{"formula": "Ca5Ag2Sn5", "sg": "C2/m", "xc": "r2SCAN meta-GGA", "cell volume per atom [Å³ per atom]": 27.0}
{"formula": "CaNiF4", "sg": "C2/c", "xc": "r2SCAN+U", "cell volume per atom [Å³ per atom]": 13.9}
{"formula": "zirconium chromium aluminum germanide (Zr3CrAl3Ge2)", "sg": "#189", "xc": "r2SCAN meta-GGA", "cell volume per atom [Å³ per atom]": 17.4}
{"formula": "VMn2Pd9", "sg": "P4/mmm", "xc": "r2SCAN meta-GGA", "cell volume per atom [Å³ per atom]": 14.7}
{"formula": "barium gallium zirconium telluride (Ba2GaZrTe5)", "sg": "#36", "xc": "r2SCAN+rVV10", "cell volume per atom [Å³ per atom]": 34.2}
{"formula": "Ce3PdPt2Sn3 intermetallic", "sg": "#189", "xc": "r2SCAN meta-GGA", "cell volume per atom [Å³ per atom]": 23.3}
{"formula": "potassium zirconium chloride (K2Zr3Cl9)", "sg": "#12", "xc": "r2SCAN+rVV10", "cell volume per atom [Å³ per atom]": 26.5}
{"formula": "CdC4N2H4Cl2", "sg": "#12", "experimental value": "volume = 12.78 Å³/atom (295 K, diffraction)", "xc": "r2SCAN+rVV10", "cell volume per atom [Å³ per atom]": 12.6}
{"formula": "Mg3Pd12Al intermetallic", "sg": "#123", "xc": "r2SCAN meta-GGA", "cell volume per atom [Å³ per atom]": 15.0}
{"formula": "Na3U2VSe6", "sg": "C2/m", "xc": "r2SCAN meta-GGA", "cell volume per atom [Å³ per atom]": 25.1}
{"formula": "Ag3Zn6Ga2 intermetallic", "sg": "#12", "xc": "r2SCAN meta-GGA", "cell volume per atom [Å³ per atom]": 16.4}
{"formula": "NiAuZn intermetallic", "sg": "#107", "xc": "r2SCAN meta-GGA", "cell volume per atom [Å³ per atom]": 13.7}
{"formula": "C14H12Br2CoO6", "sg": "C2/c", "xc": "r2SCAN+rVV10", "cell volume per atom [Å³ per atom]": 10.7}
{"formula": "Ag2Nb3TeSe6", "sg": "#38", "xc": "r2SCAN meta-GGA", "cell volume per atom [Å³ per atom]": 22.4}
{"formula": "Ba4Bi3MgO12", "sg": "Im-3m", "xc": "r2SCAN meta-GGA", "cell volume per atom [Å³ per atom]": 15.4}
{"formula": "Cs4Pu3Si4O17", "sg": "#12", "xc": "r2SCAN meta-GGA", "cell volume per atom [Å³ per atom]": 17.5}
{"formula": "L12 ZrAl3", "sg": "Pm-3m", "experimental value": "ZrAl3 (I4/mmm): volume = 17.28 Å³/atom (diffraction)", "xc": "r2SCAN meta-GGA", "cell volume per atom [Å³ per atom]": 17.1}
{"formula": "Ca8Rh2Sn", "sg": "C2/m", "xc": "r2SCAN meta-GGA", "cell volume per atom [Å³ per atom]": 30.0}
{"formula": "Sr3I5Br", "sg": "#10", "xc": "r2SCAN+rVV10", "cell volume per atom [Å³ per atom]": 45.0}
{"formula": "Pb2Cu3O2(NO3)2(SeO3)2", "sg": "#36", "xc": "r2SCAN+U+rVV10", "cell volume per atom [Å³ per atom]": 14.6}
{"formula": "strontium copper arsenide (Sr3Cu2As4)", "sg": "#12", "xc": "r2SCAN meta-GGA", "cell volume per atom [Å³ per atom]": 23.9}
{"formula": "Mg14HfSn intermetallic", "sg": "#38", "xc": "r2SCAN meta-GGA", "cell volume per atom [Å³ per atom]": 22.2}
{"formula": "Tutton salt Rb2Mg(SO4)2·6H2O", "xc": "r2SCAN meta-GGA", "cell volume per atom [Å³ per atom]": 11.0}
{"formula": "silver magnesium tin selenide (AgMg2SnSe4)", "sg": "#121", "xc": "r2SCAN+rVV10", "cell volume per atom [Å³ per atom]": 27.8}
{"formula": "potassium aluminum tungsten oxide (K5AlW6O22)", "sg": "#5", "xc": "r2SCAN meta-GGA", "cell volume per atom [Å³ per atom]": 15.4}
{"formula": "thallium molybdenum chloride (TlMoCl6)", "sg": "#166", "xc": "r2SCAN+U+rVV10", "cell volume per atom [Å³ per atom]": 26.2}
{"formula": "La3MgIn intermetallic", "sg": "#12", "xc": "r2SCAN meta-GGA", "cell volume per atom [Å³ per atom]": 32.6}
{"formula": "LaAuGa2 intermetallic", "sg": "#63", "xc": "r2SCAN meta-GGA", "cell volume per atom [Å³ per atom]": 21.0}
{"formula": "potassium silver hafnium sulfide (K2Ag2HfS4)", "sg": "#21", "xc": "r2SCAN+rVV10", "cell volume per atom [Å³ per atom]": 25.7}
{"formula": "rubidium gold chloride (Rb3Au3Cl8)", "sg": "#15", "experimental value": "volume = 29.27 Å³/atom (diffraction)", "xc": "r2SCAN+rVV10", "cell volume per atom [Å³ per atom]": 27.5}
{"formula": "gadolinium cobalt phosphide (GdCo5P3)", "sg": "#62", "xc": "r2SCAN meta-GGA", "cell volume per atom [Å³ per atom]": 12.2}
{"formula": "copper zinc silicide (Cu14ZnSi)", "sg": "#38", "xc": "r2SCAN meta-GGA", "cell volume per atom [Å³ per atom]": 11.6}